Calculations on cubic YAu₂Tl (space group Fm3̄m, cubic) (at 1 GPa) with r2SCAN yield a unit-cell parameter a of 7.017 angstrom, a ρ_calc of 13.21 g/cm^3, a mean nearest-neighbor separation of 3.038 angstrom, a d_min(Tl–first shell) of 3.038 angstrom, a longest Tl–X distance (X = first-shell neighbor) of 3.038 angstrom and a change in cell volume of -1.158 %.
With r2SCAN, we obtain for rhombohedral CoNi₄Si₁₀ (space group R3̄m, rhombohedral) a unit-cell parameter a of 3.787 angstrom, a unit-cell parameter c of 46.39 angstrom, a ρ_calc of 4.968 g/cm^3, a mean nearest-neighbor separation of 2.299 angstrom, a d_min(Ni–first shell) of 2.301 angstrom and a longest Ni–X distance (X = first-shell neighbor) of 2.371 angstrom.
Calculations on orthorhombic InAl₂As₃ (space group C222, orthorhombic) (-0.8% uniaxial strain along [010]) with PBEsol yield a unit-cell parameter a of 5.827 angstrom, a b lattice parameter of 17.28 angstrom, a unit-cell parameter c of 5.826 angstrom, a ρ_calc of 4.457 g/cm^3, a mean nearest-neighbor separation of 2.489 angstrom and a d_min(Al–first shell) of 2.462 angstrom.
Calculations on triclinic CaB₂VO₆ (space group P1̄, triclinic) with PBE+U yield a unit-cell parameter a of 4.794 angstrom, a b lattice parameter of 4.811 angstrom and a unit-cell parameter c of 5.946 angstrom.
Experiment gives unstrained Mn2Sb (tetragonal, P4/nmm) a = 4.088 Å and a density of 7 g/cm³ (298 K). Calculations on tetragonal Mn2Sb (space group P4/nmm) (-0.8% biaxial strain in the (001) plane) with PBE yield a unit-cell parameter a of 3.873 angstrom, a unit-cell parameter c of 6.548 angstrom, a ρ_calc of 7.832 g/cm^3, a mean nearest-neighbor separation of 2.678 angstrom, a d_min(Sb–first shell) of 2.744 angstrom and a longest Sb–X distance (X = first-shell neighbor) of 2.780 angstrom.
With PBE+D3(BJ), we obtain for orthorhombic AlB₇N₈ (space group Imm2, orthorhombic) a unit-cell parameter a of 2.577 angstrom, a b lattice parameter of 25.98 angstrom, a unit-cell parameter c of 4.532 angstrom, a ρ_calc of 2.350 g/cm^3 and a mean nearest-neighbor separation of 1.477 angstrom.
With PBE, we obtain for orthorhombic MgHgF₄ (space group Cmmm, orthorhombic) a unit-cell parameter a of 7.193 angstrom, a b lattice parameter of 7.271 angstrom, a unit-cell parameter c of 3.300 angstrom, a ρ_calc of 5.790 g/cm^3, a mean nearest-neighbor separation of 2.074 angstrom and a d_min(Mg–first shell) of 1.987 angstrom.
Calculations on rhombohedral Mg₂Zn₃O₅ (space group R3m, rhombohedral) with PBEsol yield a unit-cell parameter a of 3.230 angstrom, a unit-cell parameter c of 39.41 angstrom, a ρ_calc of 4.543 g/cm^3, a mean nearest-neighbor separation of 1.972 angstrom, a d_min(Zn–first shell) of 1.972 angstrom and a longest Zn–X distance (X = first-shell neighbor) of 1.982 angstrom.
Calculations on Ca2PbTiO6 (space group I4/m) with PBEsol yield a unit-cell parameter a of 5.548 angstrom, a unit-cell parameter c of 8.098 angstrom, a ρ_calc of 5.746 g/cm^3 and a mean nearest-neighbor separation of 2.061 angstrom.
With PBEsol, we obtain for rhombohedral TiNbCN (space group R3m, rhombohedral) a unit-cell parameter a of 3.060 angstrom, a unit-cell parameter c of 15.09 angstrom, a ρ_calc of 6.788 g/cm^3 and a mean nearest-neighbor separation of 2.145 angstrom.
Calculations on Cu2CdSnO4 (space group C2/m) (-1.5% biaxial strain in the (001) plane) with PBE yield a unit-cell parameter a of 11.74 angstrom, a b lattice parameter of 3.244 angstrom, a unit-cell parameter c of 6.050 angstrom, a ρ_calc of 6.154 g/cm^3, a mean nearest-neighbor separation of 1.932 angstrom and a d_min(Cu–first shell) of 1.851 angstrom.
In experiments on unstrained SiC (4H, P63mc), a = 3.08 Å (may contain about 1 at% Al, X-ray diffraction) and the density is 3.2 g/cm³. Calculations on 4H-SiC (space group P63mc) (-3% uniaxial strain along [0001]) with PBEsol yield a unit-cell parameter a of 3.088 angstrom, a unit-cell parameter c of 9.774 angstrom, a ρ_calc of 3.300 g/cm^3, a mean nearest-neighbor separation of 1.856 angstrom, a d_min(Si–first shell) of 1.854 angstrom and a longest Si–X distance (X = first-shell neighbor) of 1.879 angstrom.
With PBE+U, we obtain for rhombohedral K₂NaV₃F₁₂ (space group R3̄m, rhombohedral) a unit-cell parameter a of 7.616 angstrom and a unit-cell parameter c of 17.77 angstrom.
Calculations on IrNiGe2 (space group Pmn21) (+2% biaxial strain in the (001) plane) with PBEsol yield a unit-cell parameter a of 3.654 angstrom, a b lattice parameter of 5.438 angstrom, a unit-cell parameter c of 5.897 angstrom, a ρ_calc of 11.23 g/cm^3, a mean nearest-neighbor separation of 2.413 angstrom and a d_min(Ge–first shell) of 2.411 angstrom.
Measurements on TiPt (Pm-3m) at ambient pressure find a = 3.192 Å (diffraction). With PBEsol, we obtain for B2 TiPt (space group Pm3̄m, cubic) (at 3 GPa) a unit-cell parameter a of 3.124 angstrom, a ρ_calc of 13.23 g/cm^3, a mean nearest-neighbor separation of 2.706 angstrom, a d_min(Pt–first shell) of 2.706 angstrom, a longest Pt–X distance (X = first-shell neighbor) of 2.706 angstrom and a change in cell volume of -1.412 %.
In experiments on unstrained GeTe (R3m), the density is 6.14 g/cm³. In experiments on unstrained GeTe (rhombohedral, R3m), a = 4.156, c = 10.663 Å (hexagonal axes). With PBEsol, we obtain for α-GeTe (space group R3m) (-1.5% biaxial strain in the (11-20) plane) a unit-cell parameter a of 4.123 angstrom, a unit-cell parameter c of 10.33 angstrom, a ρ_calc of 6.490 g/cm^3, a mean nearest-neighbor separation of 2.810 angstrom, a d_min(Te–first shell) of 2.810 angstrom and a longest Te–X distance (X = first-shell neighbor) of 3.096 angstrom.